Computed values

[HSE06] pyrite-type PdN2 [Pa-3] (remark: doubtful): calculated energy band gap = 0.6 eV
[PBEsol] AuCu2Zn, (100) film, about 8 Å thick: unit-cell edge length a = 3.753 Å, unit-cell parameter b = 7.557 Å, mean distance to the closest neighbouring atom = 2.600 Å, out-of-plane distance between the outermost atoms = 5.626 Å
[r2SCAN+rVV10] AgSc₆Te₂ [P-62m]: average DOS within approximately ±0.2 eV of the Fermi level = 0.966 states/eV per atom
[HSE06] Y₂Si₂O₇ [P4₃2₁2]: ΔE_f = -3.4 eV per atom
[r²SCAN] Tl3AsSe3 [R3m]: mean atomic volume = 30 Å3/atom; vs expt.: volume 28.50 Å³/atom (diffraction)
[HISS] Sn₃Pt₇ [C2/m]: calculated energy band gap = 0.0 eV
[MS-B86bl] Fe9ReGe8 [P-62m], far pair: average DOS within approximately ±0.4 eV of the Fermi level = 0.658 states/eV per atom, spin polarisation near the Fermi level = -21.54 %, net magnetic moment of the simulation cell (spin only) = 29.5 μ_B, max. atomic spin moment m_s = 1.820 μ_B
[SOGGA11] Cu₂SrBa₃As₂O₂ [Pm]: mean atomic volume = 25 Å3/atom
[HSE06] CaLaPd4Ge2 [P-6m2], (11-20) surface, 6.5 Å film: calculated energy band gap = 0.0 eV
[PBEsol] Rh2Co3Ni [P3m1]: ΔE_f = 0.1 eV per atom
[vdW-DF3-opt2] NiB [Cmcm]: average DOS within approximately ±0.4 eV of the Fermi level = 0.312 states/eV per atom
[r²SCAN] NiPdPtSc [Pmmm], substitutional Au impurity at the Pd site, sublattice concentration 1/8: average DOS within approximately ±0.4 eV of the Fermi level = 0.591 states/eV per atom, spin polarisation near the Fermi level = -50.94 %, net magnetic moment of the simulation cell (spin only) = 3.776 μ_B, max. atomic spin moment m_s = 0.489 μ_B
[r²SCAN] IrRuLaB₂(100) [I-4m2], film thickness 7.8 Å: work function = 4.1 eV
[r2SCAN+SOC] AlNb₂Zr [P4/mmm], substitutional In impurity at the Al site, sublattice concentration 1/8: substitution energy E_sub = 0.4 eV
[r²SCAN] Al₂Li₂SeTe₃ [C2]: hole effective mass m_h* harmonically averaged over directions = 0.522 m_e
[HISS] orthorhombic YLaO₃(100) [Pnma], film thickness 9.1 Å (remark: doubtful: it includes the strain energy of another functional's geometry): E_surf = 1.1 J m-2
[PET-OMat-S+D3(BJ) (machine-learned potential)] HgCd₂Mg₂SeTe₄ [C2]: G_VRH = 12.55 GPa, Hill-averaged Young's modulus = 34.16 GPa, maximum phonon frequency at Γ (simulation cell) = 282.6 1/cm, alloy formation enthalpy from the I-4 parent compounds Cd₄HgSeTe₄ and Mg₄HgSeTe₄ = -0.212 meV/atom, Poisson's ratio (Voigt–Reuss–Hill average) = 0.361, isotropic aggregate V_P = 3.260 km/s
[HSE06] Al₇P₆As [R3m], neutral P vacancy (site 3 of 6), 56-atom cell, chemical potentials of the pure elements (remark: doubtful: it includes the strain energy of another functional's geometry): ΔE_f = 4.5 eV
[MS2] Bi₂ScS₄Br [C2/m]: calculated widest gap in the density of states around E_F = 2.082 eV, calculated gap between the highest occupied and lowest unoccupied levels = 2.082 eV
[HSE06] Ti2Pt9Zn [P4/mmm], Ir substituting for Pt (site 4 of 4), 1 in 18: average DOS within approximately ±0.4 eV of the Fermi level = 0.405 states/eV per atom
[HSE06] MgSb₂F₈, neutral F vacancy (site 1 of 3) in a sheet, supercell of 33 atoms (remark: doubtful): conduction band minimum below the vacuum level = 2.4 eV
[HSE06] Ca6Pt5Au [Immm], neutral Ca vacancy (next to 2 Au, 6 Ca and 6 Pt), 24-atom cell, from the pure elements (remark: doubtful: it includes the strain energy of another functional's geometry): ΔE_f = 2.3 eV
[PBEsol] IrMn₃Si(001) [P2₁3], film thickness 12.5 Å (remark: doubtful): average DOS within approximately ±0.2 eV of the Fermi level = 0.816 states/eV per atom, spin polarisation near the Fermi level = 14.06 %, max. atomic spin moment m_s = 3.580 μ_B
[PBEsol] NiCoSi [Pnma]: unit-cell edge length a = 4.916 Å, unit-cell parameter b = 3.649 Å, lattice parameter c = 6.985 Å, calculated density = 7.724 g cm⁻³, mean distance to the closest neighbouring atom = 2.283 Å, shortest interatomic contact = 2.278 Å; vs expt.: a = 4.964 Å (powder, Guinier X-ray diffraction, on the paper's own axes)